DFT results

Crystal	Space group	Case	experiment	Method	Remark	Result
TiYAl2O6	P-3m1	-	-	PBE	-	spin polarization near EF 100 %; maximum spin magnetic moment on a single atom 0.867 Bohr magnetons
monoclinic TaVNb2O10	Cm	at 10 GPa	-	HSE06	-	calculated bandgap energy 2.78 eV
hexagonal SbVSe4	P-6m2	-	-	LDA	doubtful: it includes the strain energy of another functional's geometry	ΔEf -0.26 eV/atom
Ba3Ti2SnO9	Amm2	-	-	SevenNet-l3i5 (machine-learned potential)	without LO-TO splitting	highest-frequency Γ mode without LO–TO splitting 690 cm-1
PbF2	Fm-3m	-	volume = 17.38 Å³/atom (diffraction)	PBE	-	average volume per atom 18.0 Å³/atom
BaCo2AsPO8	R3	-	-	revPBE	doubtful	DOS within ~0.4 eV of EF 0.339 states/eV per atom; spin polarization near EF -99.91 %
tetragonal Ba2TaSnO6	P4/mmm	at 2.5 GPa	-	PET-OMAD-S (machine-learned potential)	-	average volume per atom 13.9 Å³/atom
GaAl2P3	P3m1	-2.4% biaxial strain in the (0001) plane	-	LDA	-	a 3.741 Å; c 9.514 Å; density 3.119 g/cc; mean nearest-neighbour distance 2.314 Å; minimum first-shell distance around Al 2.314 Å; longest Al bond length in the first coordination shell 2.349 Å